Calculated properties

compound	space group	case	theory	remark	result	experiment
Ru3Rh	Imm2, No. 44	(100) face, 8.1 Å slab	HSEsol	-	calculated VBM–CBM gap 0.00 eV	-
In4Al4P5Sb3	Pm	neutral P-on-Sb antisite (next to 1 Al and 3 In), 64-atom cell	r2SCAN	-	mean outward displacement of first-shell atoms from the defect site -0.201 Å; max. displacement of host atoms 0.207 Å	-
Zr5Zn	P4/mmm, No. 123	-	HSEsol	-	calculated VBM–CBM gap 0.00 eV	-
Y5RuAg4	-	(101) surface slab, roughly 10 angstroms thick, using the ordered phase's crystallographic axes, outermost silver atoms replaced by zinc	HSE06	-	calculated VBM–CBM gap 0.00 eV	-
TaWV2C4	P2/m, No. 10	Cr_{W}, substitution level 1/4	r2SCAN	doubtful	spin polarization near E_F -3.09 %; total magnetic moment per cell 1.123 μ_B; highest spin moment of any atom 2.208 μ_B	-
LaScTa2O8	P2, No. 3	-	MACE-MPA-0 (machine-learned potential)	-	bulk modulus B 137 GPa	-
LaLuO3	P3m1, No. 156	(11-20) face, 7.5 Å slab	HSE06	-	calculated VBM–CBM gap 3.86 eV	bulk LaLuO3 (perovskite, Pnma): optical gap = 5.6 eV
Ti6TeSe	Pm-3	-	SG4	-	density of states within about 0.4 eV of the Fermi energy 1.314 states/eV per atom; highest phonon frequency at q = 0 for the cell used in the calculation 289.6 cm^-1; mixing enthalpy with respect to Pm-3n Ti3Te and Pm-3n Ti3Se 16.28 meV per atom	-
Ca4MgAg	P4/mmm	Au substituting for Ag, 1 in 4	r²SCAN+rVV10	-	density of states within about 0.4 eV of the Fermi energy 0.835 states/eV per atom	-
Ba3Fe2SnO9	P4/mmm, No. 123	Zn_{Fe}, substitution level 1/4	r²SCAN+rVV10	doubtful: it includes the strain energy of another functional's geometry	ΔE_sub 1.36 eV	-
EuI2	Pbca	-	PBEsol	-	V/N 38.3 Å³ per atom	EuI2 (Pnma): volume = 41.82 Å³/atom (293 K, diffraction)
Nb6C3N	R3	neutral C vacancy (site 2 of 3), 40-atom cell, from the pure elements	r2SCAN	-	energy of formation 1.57 eV	-
ordered HfS0.5Se1.5	-	Sb_{Se} (site 1 of 3) in a sheet, substitution level 1/18	r2SCAN	doubtful	ΔE_sub 3.06 eV	-
Gd3Ni3Al2Ga	Amm2, No. 38	-	PBEsol	-	net magnetization 2.38 μB/atom	-
Ba3CaMg	Cmcm	(001) surface, 9.3 Å film	r²SCAN+SOC	-	density of states within about 0.2 eV of the Fermi energy 1.538 states/eV per atom	-
IrCo4	I4/m	-	PBEsol	without LO-TO splitting	highest phonon wavenumber at q = 0 (without LO–TO splitting) 252 cm^-1	-